[LDA] cubic strontium titanium trioxide (No. 221), under uniaxial strain of +2% in the [001] direction, other dimensions fixed: electron effective mass = 0.57 m_e; vs lab value: SrTiO3 (Pm-3m): electron mass = 1.8 mₑ (roughly, a density-of-states mass, at light doping, below 9 K, from the electronic specific heat, on Nb-doped single crystals)
[PBEsol] MgZn₇S₆Se₂ (No. 156): electron effective mass = 0.16 m_e
[RPBE] CdScInO₄ (No. 160), under uniaxial strain of +3% in the [0001] direction, other dimensions fixed: electron effective mass = 0.24 m_e
[PBE+D3] Cs₂BiSbO₄ (No. 5), C2 atomic arrangement with 33% mixed pairs: electron effective mass = 0.92 m_e
[PBE] InGaO₃ (No. 8): electron effective mass = 0.29 m_e
[PBE+U] ZrGeO4 (Pmn21): electron effective mass = 0.37 m_e
[PBEsol] CdZnS2 (Cm): electron effective mass = 0.14 m_e
[PW91] BiIn3O6 (R3), +2.4% biaxial strain in the (11-20) plane: electron effective mass = 1.05 m_e
[PBE] Ge₄SSeTe₂ (No. 6), +3.38% shear deformation between [100] and [010] (remark: doubtful: the gap is so narrow that the bands may be inverted): electron effective mass = 0.31 m_e
[AM05] CdTe (cadmium(II) telluride), using the HgTe cell parameters: electron effective mass = 0.06 m_e; vs lab value: unstrained CdTe (F-43m): electron mass = 0.096 m_e (298 K, density-of-states)
[PBE] cubic perovskite lead(II) zirconate: electron effective mass = 0.28 m_e
[PBEsol] GeSn₂N₄ (No. 11), +5.4% shear deformation between [100] and [010]: electron effective mass = 0.13 m_e
[WC] In₂GaAl₂P₅ (No. 160): electron effective mass = 0.13 m_e
[AM05] InAl5Sb6 (P31m), +2.4% biaxial strain in the (10-10) plane: electron effective mass = 0.06 m_e
[PBE] GaAlAsP (No. 6), -4.5% [010] uniaxial strain: electron effective mass = 0.31 m_e
[rSCAN] SrFe₂P₄O₁₄ (No. 2) (remark: not the ground state; doubtful): electron effective mass = 7.95 m_e